crystal & symmetry & case & functional & remark & result & expt. \\
\hline
AlAs$_{4}$In$_{5}$P$_{2}$ & Pm, monoclinic & Te substitutional on As (Te$_{\mathrm{As}}$) (site 2 of 4), sublattice concentration 1/8 & DFT (LDA) & doubtful: it includes the strain energy of another functional's geometry & substitution energy 0.6 eV & - \\
C$_{3}$NbSi$_{2}$(11$\bar{2}$0) slab & P3m1, trigonal & slab thickness = 9.4 Å & DFT-PBEsol & - & computed band-gap energy 0.0 eV & - \\
Ta2W3 & Fmmm & (010) surface, 9.1 Å film & DFT-PBEsol & - & mean distance to the closest neighbouring atom 2.719 Å; film thickness (nucleus to nucleus) 6.901 Å; minimum interatomic distance 2.688 Å & - \\
In$_{2}$O$_{6}$W(001) slab & P4$_{2}$/mnm, tetragonal & slab thickness = 19.3 Å & DFT-PBEsol & - & computed band-gap energy 1.2 eV & - \\
CGeSiSn & R3m, rhombohedral & - & revPBE+D3(BJ) & - & electronic density of states near the Fermi level (within about 0.4 eV) 0.056 states/eV per atom & - \\
Sb$_{2}$SrZn$_{2}$ & P$\bar{3}$m1, trigonal & - & DFT-PBE & - & a 4.561 Å; length of lattice vector c 7.754 Å; density 5.491 g/cm3; mean distance to the closest neighbouring atom 2.860 Å; minimum interatomic distance 2.734 Å & a = 4.503, c = 7.721 Å (polycrystal) \\
Mg$_{6}$S$_{2}$Se$_{3}$Te & Pm, monoclinic & - & DFT-PBEsol & - & reciprocal of the direction-averaged inverse hole effective mass 0.528 m_0 & - \\
rhombohedral AlBiO$_{3}$ & - & Ti substitutional on Al (Ti$_{\mathrm{Al}}$), sublattice concentration 1/8 & SevenNet-0+D3(BJ) (machine-learned potential) & - & substitution energy -0.1 eV & - \\
1T-HfS$_{2}$ & P$\bar{3}$m1, trigonal & two-dimensional (2D) nanosheet, number of layers: 3 & optB88-vdW & - & CBM depth below vacuum 5.4 eV & - \\
BaAg2O2 & I41/amd & neutral Ag interstitial, 30-atom cell, from the pure elements & PBEsol+D3(BJ) & doubtful: it includes the strain energy of another functional's geometry & E$_{form}$ 1.9 eV & - \\
CHf$_{2}$In MAX phase & - & Sn substitutional on In (Sn$_{\mathrm{In}}$), doped with 12.5% tin, biaxially strained by +1.5% in the ordered crystal's own (0001) plane & WC & - & electronic density of states near the Fermi level (within about 0.4 eV) 0.263 states/eV per atom & - \\
ε-NTi$_{2}$(100) slab & - & slab thickness = 9.9 Å & DFT-PBE & - & work function φ 3.3 eV & - \\
Be$_{2}$BrN$_{2}$Y & P$\bar{6}$m2, hexagonal & Te substitutional on Br (Te$_{\mathrm{Br}}$), sublattice concentration 1/4 & DFT-PBE & - & substitution energy 0.9 eV & - \\
fcc Co(111) slab & - & slab thickness = 10.0 Å & DFT-r2SCAN & doubtful & electronic density of states near the Fermi level (within about 0.2 eV) 2.250 states/eV per atom & - \\
Ge$_{7}$Si & P3m1, trigonal & neutral Si monovacancy (V$_{\mathrm{Si}}$), 32-atom simulation cell & DFT-PBE & - & M$_{tot}$ per cell 0.002 μ_B; max. atomic spin moment m$_{s}$ 0.000 μ_B & - \\
MgSe$_{2}$Zn(11$\bar{2}$0) slab & P3m1, trigonal & slab thickness = 10.2 Å & DFT-PBE & doubtful: it includes the strain energy of another functional's geometry & surface formation energy 0.3 J m-2 & - \\